Pt$_2$CoFe$_9$ in P2/m, monoclinic, Mn on the Fe site (site 4 of 6), 11.1% Mn doping / PBEsol / lattice constant a: 5.022 Å / lattice constant b: 4.077 Å / lattice constant c: 7.105 Å / mean distance from the doped site to its 14 nearest neighbours: 2.704 Å / change in volume per atom: 0.531 %
NbTa$_5$C$_3$N$_3$ in Imm2, orthorhombic / PBE / density of states within about 0.4 eV of the Fermi level: 0.327 states/eV per atom
(11$\bar{2}$0) GaLiS$_2$ surface in R3m, rhombohedral, slab thickness = 5.4 Å / HSE06@PBE / electron affinity: 3.46 eV
beta-NaS in P63/mmc, (11-20) surface, 11.3 Å film / LDA / calculated smallest direct gap: 1.093 eV
TaSi2 in P3212, neutral O interstitial, 27-atom cell, Ta-rich / PBEsol / defect formation energy: 0.03 eV
IrCoGeSi in P21 / SevenNet-l3i5 (machine-learned potential) / volume: 13.4 Å³/atom
TiCo in Pm$\bar{3}$m, cubic / PBEsol (remark: doubtful) / density of states within about 0.2 eV of the Fermi level: 1.066 states/eV per atom / spin polarisation near the Fermi level: 16.32 %
MoWSe$_4$ in Pmmn, orthorhombic, two-dimensional structure, 1L / PBE0@PBE / calculated smallest direct gap: 2.699 eV; vs measured: bulk MoWSe4 (alloy, P63/mmc): smallest direct gap 1.56 eV (optical absorption at room temperature)
(110) SnSiO$_4$ surface in C222$_1$, orthorhombic, slab thickness = 15.3 Å / PBEsol / ionization energy: 8.31 eV
(100) Ni$_2$GeSi surface in Pmn2$_1$, orthorhombic, slab thickness = 10.2 Å / PBE / surface energy: 1.58 J/m2
PdPtTe$_2$Se$_2$ in Pm, monoclinic, neutral Pt-on-Se antisite defect (next to 1 Pd and 2 Pt), 24-atom cell, μ$_i$ = μ$_i$(pure element) / LDA (remark: doubtful: it includes the strain energy of another functional's geometry) / defect formation energy: 1.20 eV
B32 GaLi, neutral vacant Ga site, supercell of 32 atoms / MS2 / density of states within about 0.4 eV of the Fermi level: 0.163 states/eV per atom